DFT results

Formula  Space group  Case  Method  Remark  Result  measured
BaAg  #62  -  DFT (r2SCAN)  -  cell volume per atom 36.1 Å^3/atom  volume 35.86 Å³/atom (diffraction)
Y4ZnTe3  #166  -  r2SCAN+rVV10  -  mean surface energy of the equilibrium morphology 0.78 J m-2; flatness of the minimum-surface-energy crystal shape 1; degree of elongation of the equilibrium particle shape 1.03; formation energy of a 5-nanometer particle -1.044 eV/atom  -
CaFeO3  Pnma  -  DFT (r2SCAN)  -  degree of elongation of the equilibrium particle shape 1.04; flatness of the minimum-surface-energy crystal shape 1.01; mean surface energy of the equilibrium morphology 1.01 J m-2; formation energy of a 5-nanometer particle -2.189 eV/atom; sphericity of the Wulff shape 0.92  -
Mg8Al15RuO32  #166  -  hybrid DFT (HSE06)  -  theoretical band gap 2.56 eV  -
ordered In1.5Al0.5O3  #148  copper at an interstitial site  r2SCAN, against HSE06's band edges  -  distance of the deepest charge transition level from the closer band edge 1.57 eV  -
Ca2InTaO6  #14  -  hybrid DFT (HSE06)  -  enthalpy of formation -2.78 eV/atom  -
antiperovskite Ni3CdC  -  (100) facet, no spin  DFT (r2SCAN)  -  E_surf 1.58 J m-2  -
InPS4  #82  -  G0W0 with the Bethe-Salpeter equation (from r2SCAN)  estimated for the indirect exciton, with the direct one at 3.80 eV  theoretical G0W0+BSE optical gap 3.61 eV  band gap 3.44 eV
Nb3N2  #167  -  r2SCAN+rVV10  -  total magnetic moment per atom 0.00 μB per atom  -
CsNa2AuS2  #58  -  an optimally tuned hybrid with spin-orbit coupling  -  theoretical band gap 4.02 eV  -
PrRh2Pb  #51  -  DFT (r2SCAN)  -  cell volume per atom 21.9 Å^3/atom  -
LaMg4Al2  #58  no spin  DFT (r2SCAN)  -  cell volume per atom 23.4 Å^3/atom  -
phenacite-type trigermanium tetranitride  -  -  DD-r2SCANH with spin-orbit coupling  -  Eg^dir − Eg (DD-r2SCANH) 0.00 eV  -
Ni3Sn4  #12  -  DFT (r2SCAN)  -  shear modulus G 55 GPa; elastic modulus 143 GPa  shear modulus 50 GPa (293 K, from Young's modulus and Poisson's ratio measured in compression), Young's modulus 133.3 GPa (293 K, static compression test)
Ag2HgGeSeS3  #7  -  DFT (r2SCAN)  -  enthalpy of formation -0.28 eV/atom  -
CaSnBr4  #12  (100) facet  r2SCAN+rVV10  -  electron affinity (semilocal DFT) 3.69 eV; ionization potential (semilocal DFT) 6.47 eV  -
Ni2FeO4  #227  -  r2SCAN+U  -  theoretical band gap 0.00 eV  -
spinel CuInSnS4  #74  (101) facet  r2SCAN+rVV10  -  E_surf 0.65 J m-2  -
TlYO3  #161  -  hybrid DFT (HSE06)  -  enthalpy of formation -2.11 eV/atom  -
Mg11Rh4In9  Cmmm  -  DFT (r2SCAN)  -  cell volume per atom 19.9 Å^3/atom  -
Ni3CuGa  #62  -  DFT (r2SCAN)  -  theoretical band gap 0.00 eV  -
Sm2HgO4  #12  -  hybrid DFT (HSE06)  4f levels left out  theoretical band gap 3.75 eV  -
TlGeF3  P1  -  r2SCAN+rVV10  -  enthalpy of formation -2.13 eV/atom  -
Ta5GaSn2  #140  -  DFT (r2SCAN)  -  degree of elongation of the equilibrium particle shape 1; flatness of the minimum-surface-energy crystal shape 1.12; surface area fraction of the dominant form on the equilibrium crystal shape 32.2 %; mean surface energy of the equilibrium morphology 1.95 J m-2; formation energy of a 5-nanometer particle 0.130 eV/atom; sphericity of the Wulff shape 0.97  -